Simulation summary

We ran r2SCAN with spin-orbit coupling in second variation on Fe1 Nb1 in R-3m, #166 and found that its μ$_{orb}$ of the most magnetic atom (r2SCAN) is 0.036 Bohr magnetons.
We ran r2SCAN on Mo3 V1 in Fm-3m, #225 and found that its net spin moment is 0.00 μB/atom.
We ran r2SCAN+rVV10 on Ga2 Sr1 Te4 in Cccm, #66 and found that its density is 5.33 g cm⁻³, its signed distance to the hull of all other phases (positive above) is -20 meV/atom and its cohesive energy is 3.45 eV/atom.
We ran r2SCAN on Co1 La1 Sb2 in P4/nmm, #129 and found that its bulk modulus K is 70 GPa.
We ran r2SCAN on orthorhombic MgSiN$_2$ in Pna2$_1$, #33 (NM calculation) and found that its heat of formation is -1.37 eV/atom.
When Ag1 I1 In2 Te3 in P1, #1 is calculated with r2SCAN+rVV10, the bulk modulus K is 24 GPa.
We ran r2SCAN on Sc5 Se2(201) in C2/c, #15 and found that its surface energy γ is 1.10 J/m2.
When Ir1 Zr1 in Cmcm, #63 is calculated with the RPA on a reaction (on r2SCAN's orbitals), the RPA energy released on H$_2$ uptake is 0.57 eV per molecule.
When TiFePd6 in P4/mmm is calculated with r2SCAN, the net spin moment is 0.58 μB/atom.
We ran PBEsol on cubic BAs(110) and found that its surface energy γ is 1.69 J/m2.
We ran r2SCAN on Ge3 Ta5 in I4/mcm, #140 and found that its exothermicity of the N$_2$ uptake reaction is 4.10 eV per molecule and its first-step N$_2$ uptake by mass is 6.2 %.
When Ca1 N3 Ti2(011) in Immm, #71 is calculated with r2SCAN, the E$_{vac}$ − E$_F$ is 1.44 eV.
Measurements on C2 Cu1 K2 O6 (Fdd2) find a volume of 14.11 Å³/atom (diffraction). We ran r2SCAN+rVV10 on C2 Cu1 K2 O6 in Fdd2, #43 and found that its cell volume per atom is 13.6 Å³ per atom.
When La1 Mn4 Si2 in Cmmm, #65 is calculated with r2SCAN, quasi-harmonic to first order, the mean linear thermal expansion coefficient at 300 K from r2SCAN is 9.4 ppm/°C, the mean linear CTE (300–1000 K, r2SCAN) is 9.3 ppm/°C, the r2SCAN Grüneisen parameter γ at 300 K is 0.97 and the thermal pressure coefficient αK_T at 300 K calculated with r²SCAN is 2.15 MPa/K.
We ran HSE06 on Al5O7(OH) in P63mc and found that its computed smallest direct band-gap energy E$_g$,dir is 6.95 eV.
We ran r2SCAN on LaNi4Ga in P-6m2 and found that its cell volume per atom is 14.7 Å³ per atom.